DFT results

HSE06 predicts that orthorhombic PtAu3 (space group No. 47) has a density of states within about 0.4 eV of the Fermi level of 0.285 states/eV per atom.
r2SCAN predicts that a neutral Si monovacancy (next to 3 Ge and 1 Sn) in triclinic ordered Sn0.25Ge0.5625Si0.1875 (space group No. 1) (32-atom cell) has a mean outward shift of the defect site's first shell of neighbours of -0.456 Å and a largest shift of a host atom of 1.952 Å.
optB88-vdW predicts that CaMgAgInSe4 (space group I-4) has a mean electron effective mass of 0.17 m_e.
PBEsol gives the (11-20) surface plane of hexagonal MgGa (space group No. 187) (9.5 Å film) a calculated band gap of 0.00 eV.
PET-MAD-S 1.6 (machine-learned potential) gives rhombohedral ordered Ba0.5Sr0.5Te (space group No. 160) a shear modulus (Hill average) of 17.40 GPa, a Young's modulus (Hill average) of 44.27 GPa, an elastic constant C11 of 50.19 GPa, an elastic constant C12 of 21.51 GPa, an elastic constant C13 of 20.92 GPa and an elastic constant C33 of 66.84 GPa.
r2SCAN gives marcasite-type ruthenium dinitride (remark: doubtful) a formation energy of 0.26 eV/atom.
MS0 gives a 2D sheet of monoclinic PbMn2I6 (space group No. 12) (1 layer) a largest spin moment on one atom of 4.525 μB.
HISS gives a film with its surfaces parallel to the (100) planes of Al2BP3 (about 7 Å thick (on the ordered crystal's own axes), with N for the outermost P) an electron affinity of 3.79 eV.
HSE06 predicts that neutral Ca on the Ba site in orthorhombic BaCaZnS3 (space group No. 63) (36-atom cell) has a calculated widest gap near the Fermi level of 3.192 eV and a calculated gap between filled and empty levels of 3.192 eV.
r2SCAN predicts that neutral interstitial H in cubic indium monoarsenide (space group No. 216) (32-atom cell) has a largest shift of a host atom of 0.541 Å.
PBEsol predicts that Cs2BaI4 (space group C2/m) has a calculated band gap of 3.22 eV.
HSE12s gives the (001) surface plane of cubic NiAl12 (space group No. 204) (3.7 Å film) a work function of 3.99 eV.
HSE06 predicts that a film with its surfaces parallel to the (100) planes of W2Pt4Ni3 (about 8 Å thick (on the ordered crystal's own axes)) has a work function of 4.22 eV.
HSE06 gives the (11-20) surface of CsIBr2 (space group R-3m) (6.4 Å film) a calculated smallest direct gap of 3.340 eV.
HISS gives the (100) surface plane of tetragonal K2LiScCl6 (space group No. 87) (13.8 Å film) an ionization energy of 8.44 eV.
HSE06+D3(BJ) predicts that a neutral Te monovacancy in monoclinic ZrTeSe4 (space group No. 12) (36-atom cell, from the pure elements) (remark: doubtful: it includes the strain energy of another functional's geometry) has a formation energy of 1.57 eV.
r2SCAN gives triclinic RhBi2 (space group No. 2) a lattice constant a of 6.899 Å, a lattice constant b of 7.110 Å, a lattice constant c of 7.130 Å, a density of 10.94 g/cm³, a mean distance to the nearest neighbour of 2.757 Å and a shortest distance between two atoms of 2.710 Å. As measured, RhBi2 (P-1) has a = 6.743, b = 7.03, c = 7.067 Å (295 K, X-ray diffraction, on the paper's own axes). As measured, RhBi2 (α, P21/c) has a density of 11.86 g/cm³ (pycnometric).
PBEsol gives a Ca dopant on a Mg site (next to 1 Al, 3 Mg and 12 Zn) in rhombohedral Mg3Zn8Al (space group No. 160) (8.33% Ca) (remark: doubtful) a density of states within about 0.4 eV of the Fermi level of 0.292 states/eV per atom.
rev-vdW-DF2 predicts that a neutral Nb vacancy (site 1 of 2) in Nb4AlC2As (space group P-6m2) (32-atom cell, from the pure elements) (remark: doubtful: it includes the strain energy of another functional's geometry) has a formation energy of 3.23 eV.
r2SCAN predicts that monoclinic CsRbIn2O2 (space group No. 8) has a lattice constant a of 14.13 Å, a lattice constant b of 3.592 Å and a lattice constant c of 6.562 Å.
PBEsol predicts that a Ni dopant on a Pt site in tetragonal PtAl8 (space group No. 139) (1 in 8) has a substitution energy of 1.10 eV.
HSE06 predicts that the (110) surface plane of tetragonal Ti2Mo2Rh (space group No. 139) (8.8 Å film) has a work function of 4.42 eV.
PBE0 predicts that a Cl dopant on a F site (next to 1 Hf and 1 Li) in tetragonal Li2CaHfF8 (space group No. 82) (1 in 32) has a calculated widest gap near the Fermi level of 8.180 eV and a calculated gap between filled and empty levels of 8.180 eV.
HISS predicts that cubic Ba4As (space group No. 221) has a Poisson's ratio (Hill average) of 0.245.
HISS predicts that a Zr dopant on a Hf site in tetragonal Hf4Ir3Cu (space group No. 139) (5% Zr) (remark: doubtful: the cells may differ in a second way, such as a distortion that only some of them made, so their differences needn't come from the stated change) has a density of states within about 0.4 eV of the Fermi level of 0.271 states/eV per atom.
HSE06 gives neutral Ge on the In site in hexagonal Zr4InGeN2 (space group No. 187) (32-atom cell, from the pure elements) (remark: doubtful: it includes the strain energy of another functional's geometry) a formation energy of 0.20 eV.
WC gives the (110) surface plane of monoclinic CsZnBr3 (space group No. 12) (7.7 Å film) (remark: doubtful: it includes the strain energy of another functional's geometry) a surface energy of 0.07 J/m2.
r²SCAN+rVV10 gives an In dopant on a Sc site in zircon-type scandium orthovanadate (1 in 8) a calculated widest gap near the Fermi level of 3.067 eV and a calculated gap between filled and empty levels of 3.067 eV. Experimentally, undoped ScVO4 (I41/amd) has an optical gap of 3.49 eV (77 K, lowest band of the luminescence excitation spectrum).
PBEsol gives a Si dopant on an O site in LN-type zinc tin trioxide (1 in 24) a calculated widest gap near the Fermi level of 0.973 eV and a calculated gap between filled and empty levels of 0.205 eV. When undoped ZnSnO3 (R3c) is measured, the band gap is 3.4 eV.
SevenNet-l3i5 (machine-learned potential) predicts that trigonal IrCoCu2Al6 (space group No. 156) has an elastic constant C44 of 37.47 GPa and a Poisson's ratio (Hill average) of 0.347.
r²SCAN+rVV10 predicts that neutral Ti on the vanadium site in trigonal Hf2TiV2S10 (space group No. 164) (45-atom cell) has a mean outward shift of the defect site's first shell of neighbours of 0.032 Å and a largest shift of a host atom of 0.123 Å.
r²SCANh predicts that a Zn dopant on a Hg site in monoclinic mercury oxide (space group No. 15) (1 in 18) has a calculated widest gap near the Fermi level of 2.253 eV and a calculated gap between filled and empty levels of 2.253 eV. In the lab, undoped HgO (Pnma) shows a band gap of 2.19 eV (powder, photoconductivity).